{"formula": "Cd3MgSe4", "sg": "C2/m, No. 12", "case": "uniaxially strained by +1% along [100]", "xc": "CHGNet 0.3.0 (machine-learned potential)", "average volume per atom [Å3/atom]": 23.5}
{"formula": "ZnCuRbS2", "sg": "Cmme, No. 67", "xc": "DFT-r2SCAN", "average volume per atom [Å3/atom]": 23.2}
{"formula": "CrTi3C4", "sg": "Cmmm, No. 65", "xc": "MACE-MPA-0 (machine-learned potential)", "average volume per atom [Å3/atom]": 9.6}
{"formula": "AlPt8", "sg": "I4/mmm, No. 139", "xc": "DFT (LDA)", "average volume per atom [Å3/atom]": 14.6}
{"formula": "PtCuO2", "sg": "P2/m", "xc": "vdW-DF2", "average volume per atom [Å3/atom]": 13.3}
{"formula": "OsBaF6", "sg": "R-3m, No. 166", "xc": "SevenNet-l3i5 (machine-learned potential)", "average volume per atom [Å3/atom]": 15.7}
{"formula": "monoclinic BaBiO3", "sg": "C2/m", "xc": "DFT (LDA)", "average volume per atom [Å3/atom]": 16.0, "measured": "volume = 16.51 Å³/atom (diffraction)"}
{"formula": "Pd2Pt7Cu5W2", "sg": "I-42m, No. 121", "xc": "PET-OMat-S (machine-learned potential)", "average volume per atom [Å3/atom]": 14.5}
{"formula": "Al4Pd2CaSrSi2", "sg": "C2, No. 5", "case": "biaxially strained by -2.4% in the (100) plane", "xc": "DFT-HSE06", "average volume per atom [Å3/atom]": 18.6}
{"formula": "Ni6PdFe", "sg": "P4/mmm, No. 123", "xc": "DFT (LDA)", "average volume per atom [Å3/atom]": 10.7}
{"formula": "GaIn2P2As", "sg": "Immm, No. 71", "case": "10 GPa", "xc": "DFT-r2SCAN", "average volume per atom [Å3/atom]": 18.3}
{"formula": "Sn2CuNiPd4", "sg": "Pmmm, No. 47", "xc": "DFT-HSE06", "average volume per atom [Å3/atom]": 15.1}
{"formula": "RuMnLaP2", "sg": "F222, No. 22", "xc": "DFT-r2SCAN", "average volume per atom [Å3/atom]": 16.9}
{"formula": "CuTa", "sg": "Pm-3m, No. 221", "xc": "DFT-PBEsol", "average volume per atom [Å3/atom]": 14.7}
{"formula": "tungsten mononitride", "sg": "P63mc, No. 186", "xc": "DFT-r2SCAN", "average volume per atom [Å3/atom]": 11.8, "measured": "WN (P-6m2): volume = 10.23 Å³/atom (diffraction)"}
{"formula": "Al2Ir2FeMnTi2", "sg": "P-4m2, No. 115", "xc": "DFT-HSE06", "average volume per atom [Å3/atom]": 13.3}
{"formula": "C18H8N4Te2", "sg": "C2/m, No. 12", "case": "biaxially strained by +1% in the (001) plane", "xc": "HSE06+D3(BJ)", "average volume per atom [Å3/atom]": 11.0}
{"formula": "La2NaO3H", "sg": "Immm, No. 71", "xc": "DFT-r2SCAN", "average volume per atom [Å3/atom]": 13.8}
{"formula": "L12 Pt3Sn", "sg": "Pm-3m", "case": "-2% uniaxial strain along [111]", "xc": "HSE12s", "average volume per atom [Å3/atom]": 16.0, "measured": "unstrained Pt3Sn (Pm-3m): volume = 16.00 Å³/atom (diffraction)"}
{"formula": "GeSiC3", "sg": "Imm2, No. 44", "case": "7.5 GPa", "xc": "DFT-PBEsol", "average volume per atom [Å3/atom]": 9.6}
{"formula": "VBBiO", "sg": "P4/nmm, No. 129", "xc": "DFT-r2SCAN", "average volume per atom [Å3/atom]": 15.5}
{"formula": "Ta3Pb", "sg": "I-42m", "case": "-1.5% biaxial strain in the (110) plane", "xc": "DFT-HSE06", "average volume per atom [Å3/atom]": 19.5}
{"formula": "InSbS2", "sg": "P4/mmm", "xc": "DFT-r2SCAN", "average volume per atom [Å3/atom]": 23.3}
{"formula": "Al2CS", "sg": "R-3m, No. 166", "xc": "PET-MAD-S 1.6 (machine-learned potential)", "average volume per atom [Å3/atom]": 11.9}